Calculated properties

HSE06 gives the tetragonal AlInAs2 (001) [zincblende (100)]/tetragonal CdGeAs2 (100) heterojunction, coincidence cell 4 (remark: not checked against measurements) a valence band discontinuity ΔE_v (positive if higher in the film) of -0.23 eV.
G0W0 from HSE06 gives CoP2 [#14] (using the r²SCAN-relaxed structure) a calculated band gap E_g of 0.87 eV. As measured, it has a band gap of 0.34 eV (powder, temperature dependence of resistivity).
G0W0 from r2SCAN predicts that BiCuOSe [P4/nmm] (on the r2SCAN structure) has a calculated direct gap E_g^dir of 1.13 eV.
r2SCAN+rVV10 with HSE06 band edges gives interstitial Pt in Pt2SnS6 [C2/m] (in the growth that favours it most) (remark: further charges may be stable) a formation energy (charge +2, Fermi level at VBM) of -0.03 eV.
r²SCAN predicts that CaIr2Ga9 [#191] has an Ir quadrupolar coupling constant C_Q (absolute value) of 91.0 MHz and a highest ν_NQR(Ir) of 45.5 MHz.
r2SCAN with HSE06 band edges gives ErZn12 on ZnO(10-10) (remark: this method failed its lab check; 4f levels left out) an electron Schottky barrier of -0.17 eV.
HSE06 + SOC gives orthorhombic LaS2 a S (undoped, 600 K) of -351 uV/K.
r²SCAN gives Y12Co6Zn [Im-3] an elastic stiffness constant C44 of 29.0 GPa.
r2SCAN + SOC predicts that LaFe2Al9 [#191] has a m_L(La) with spins along the c direction of -0.009 μB, a m_L(Fe) with spins along the c direction of 0.017 μB, an orbital moment of La for a-axis magnetisation of -0.007 μB and an orbital moment of Fe for a-axis magnetisation of 0.028 μB.
r2SCAN+rVV10 predicts that the 197Au Mössbauer spectrum of CsAuTe [Pmma] has a quadrupole splitting ΔE_Q of Au of -4.81 mm/s, an electric field gradient V_zz at Au of -44.7 ×10²¹ V/m² and an electric field gradient asymmetry η at the gold nucleus of 0.31.
r²SCAN gives InAl4S7 [#31] a square root of the per-axis mean-square displacement (MSD) of In at 298 K of 0.143 angstrom, a square root of the per-axis mean-square displacement (MSD) of Al at 298 K of 0.104 angstrom and a square root of the per-axis mean-square displacement (MSD) of S at 298 K of 0.117 angstrom.
r²SCAN predicts that Pt2NiAl [I4/mmm] has a Pt 5d orbital occupancy per atom of 9.0, a barycentre of the filled part of the Pt 5d band referenced to the Fermi energy of -3.95 eV, a Ni 3d orbital occupancy per atom of 8.8, a barycentre of the filled part of the Ni 3d band referenced to the Fermi energy of -1.91 eV, an Al 3p orbital occupancy per atom of 2.3 and a barycentre of the filled part of the Al 3p band referenced to the Fermi energy of -4.73 eV.
r2SCAN+U predicts that Sr3Co2O4Cl2 [I4/mmm] has a highest phonon frequency ω_max of 617 cm⁻¹, a highest zone-centre LO frequency of 577 cm⁻¹, a ⟨ω_ph⟩ of 232 cm⁻¹, a Debye temperature Θ_D based on the mean phonon frequency ⟨ω⟩ of 445 K, a largest phonon DOS gap of 0 cm⁻¹ and a vibrational energy at 0 K of 43.2 meV per atom.
r2SCAN+rVV10 with HSE06 band edges gives the orthorhombic FeB (001)/cubic AlP (110) interface (remark: this method failed a lab check: a barrier's change between two metals on one substrate) an electron Schottky barrier of 0.99 eV and a hole Schottky barrier of 1.27 eV.
r2SCAN + SOC predicts that CaNiPt2 [#166] has a MCA constant of -0.65 MJ/m³ and a magnetic anisotropy energy (MAE) of -0.27 meV per magnetic atom.
r²SCAN gives BaSr3Mg2 [#123] a ρλ product along the least favorable axis of 259 ×10⁻¹⁶ Ω m².
HSE06 + SOC gives electrons in CuP10 [#2] a S at carrier concentration 1e+21 cm⁻³ and T = 900 K of -101 uV/K.
r2SCAN + SOC predicts that V3NiAu [#107] has a MCA constant of 0.80 MJ/m³ and a magnetic anisotropy energy (MAE) of 0.17 meV per magnetic atom.
PBE0 gives the v_O–N_O complex in rhombohedral LaAlO3 (remark: N_O–v_O(+5) may not be converged) a (5+/3+) CTL above the VBM of 1.32 eV.
r2SCAN + SOC predicts that La2Fe5Si4 [#69] has a MCA constant of 0.75 MJ/m³ and a magnetic anisotropy energy (MAE) of 0.17 meV per magnetic atom.
r2SCAN + SOC gives Zr2CoCuZn [#11] a Co orbital moment for magnetization along [0.96 0 1] of 0.045 μB.
r²SCAN predicts that Nb12IrSn3 [#47] has an electric field gradient V_zz at Ir of -1.70 ×10²¹ V/m², an electric field gradient asymmetry η at the iridium nucleus of 0.89, an Ir quadrupolar coupling constant C_Q (absolute value) of 33.5 MHz and a highest ν_NQR(Ir) of 18.8 MHz.
r2SCAN + SOC gives CoPd3 [#123] a MCA constant of 1.29 MJ/m³, a magnetic anisotropy energy (MAE) of 0.45 meV per magnetic atom, a magnetocrystalline anisotropy field μ₀H_A of 5.2 T, a magnetic hardness parameter κ of 2.03 and an upper limit of the energy product of 78 kJ/m³. In the lab, Co0.25Pd0.75 (alloy, Fm-3m) shows a magnetic anisotropy constant of 0.07 MJ/m³ (perpendicular film anisotropy Ku = MsHk/2, 50 nm sputtered film on MgO seed, nominal composition, approximate).
r2SCAN+rVV10 gives RbAuCl2 [#166] an Au quadrupolar coupling constant C_Q (absolute value) of 525 MHz and a highest ν_NQR(Au) of 263 MHz.